Calculated properties

## Al2As4Sr3 (C2/c, no. 15), (100) in-plane biaxial strain of +0.75%
HSE06 results
calculated band gap: 1.84 eV

## F6GeNi (R-3, no. 148)
r2SCAN results
magnetization M: 0.25 Bohr magnetons per atom

## CaLiPb (I4/mmm, no. 139)
PET-OMAD-S (machine-learned potential) results
mean atomic volume: 26.2 Å³/atom
experiment: CaLiPb (P-6m2): volume = 25.73 Å³/atom (293 K, diffraction)

## Co4La2Nb3Ta (C222, no. 21)
PET-OMat-S (machine-learned potential) results
enthalpy of formation: -0.06 eV atom⁻¹

## cubic perovskite BaNbO3
PBEsol results
electron-phonon coupling constant λ: 0.199
mean free path of electrons at room temperature: 17.79 nm

## ordered SrS0.25Se0.75 (Pmmm, no. 47)
PBEsol results
remark: without LO-TO splitting
highest optical phonon frequency at Γ: 205 cm-1

## Al2HgSe4 (P-42m, no. 111)
revTPSS results
mean atomic volume: 26.0 Å³/atom
experiment: Al2HgSe4 (I-4): volume = 24.99 Å³/atom (diffraction)

## AlCo2Fe (Fm-3m, no. 225), under uniaxial strain of +1.5% in the [111] direction
EAM (force field) results
lowest optical phonon frequency at Γ (imaginary shown as negative): 183.0 cm-1

## IrNb (P4/mmm, no. 123), (110) in-plane biaxial strain of -1.6%
PBEsol results
remark: without LO-TO splitting
highest optical phonon frequency at Γ: 215 cm-1

## Al2In2N7Sc3 (R-3m, no. 166), (0001) in-plane biaxial strain of +2%
r2SCAN results
strain energy per atom: 13.40 meV/atom
mean in-plane stress (negative in compression): 9.565 GPa

## ScTaO4 (C2/c)
DD-RSH-CAM results
calculated smallest direct gap: 6.668 eV

## Au2GaSb (R3m, no. 160)
MACE-MPA-0 (machine-learned potential) results
enthalpy of formation: -0.10 eV atom⁻¹

## Ag7O6Ta (R3, no. 146)
r2SCAN results
mean atomic volume: 15.8 Å³/atom

## Al5Ir4Ti (P4/mmm, no. 123)
HSE06 results
calculated band gap: 0.00 eV

## GaRhV (I4mm, no. 107)
PBEsol results
lowest optical phonon frequency at Γ (imaginary shown as negative): 175.4 cm-1
phonon contribution to the basal-plane electrical resistivity at room temperature: 44.14 μΩ·cm
phonon resistivity ρph parallel to c at room temperature: 38.29 μΩ·cm
electron-phonon coupling constant λ: 0.592
mean free path of electrons at room temperature: 4.205 nm

## Al5N6Sc (P-4m2, no. 115)
PET-MAD-S 1.6 (machine-learned potential) results
single-crystal elastic constant C44: 113.2 GPa
Poisson's ratio (Voigt–Reuss–Hill average): 0.275
longitudinal sound velocity vl (polycrystalline): 9.778 km/s
polycrystalline transverse sound velocity: 5.449 km/s
Debye temperature from elastic constants: 810.9 K

## D022 niobium trialuminide, (110) in-plane biaxial strain of -2.4%
LDA results
lowest optical phonon frequency at Γ (imaginary shown as negative): 187.4 cm-1

## ordered Hg0.5Zn0.5Se (Pmc2_1, no. 26)
PBEsol results
compression modulus: 56 GPa

## KPSr (F-43m, no. 216)
GW (G0W0@HSE06) results
calculated band gap: 2.40 eV

## TaB4 (tantalum tetraboride) (P6_3/mmc, no. 194)
SevenNet-l3i5 (machine-learned potential) results
mean atomic volume: 9.0 Å³/atom

## Mg2TaAlB8 (P6/mmm)
rev-vdW-DF2 results
near-Fermi-level density of states (DOS, window half-width ≈ 0.4 eV): 0.146 states/eV per atom

## Pd5GeP (P4/mmm)
HSEsol results
near-Fermi-level density of states (DOS, window half-width ≈ 0.2 eV): 0.368 states/eV per atom

## Al2NiRh (Cmmm, no. 65)
MACE-MPA-0 (machine-learned potential) results
polycrystalline shear modulus in the Voigt-Reuss-Hill approximation: 77.27 GPa
aggregate Young's modulus Y (VRH): 203.6 GPa
single-crystal elastic constant C11: 313.2 GPa
single-crystal elastic constant C12: 81.99 GPa
single-crystal elastic constant C13: 152.0 GPa
single-crystal elastic constant C33: 280.0 GPa

## ilmenite-type lithium metaniobate (R-3, no. 148), (0001) in-plane biaxial strain of +1%
HSE06 results
calculated band gap: 5.47 eV
experiment: unstrained LiNbO3 (trigonal, R3c): band gap = 4.2 eV (single crystal)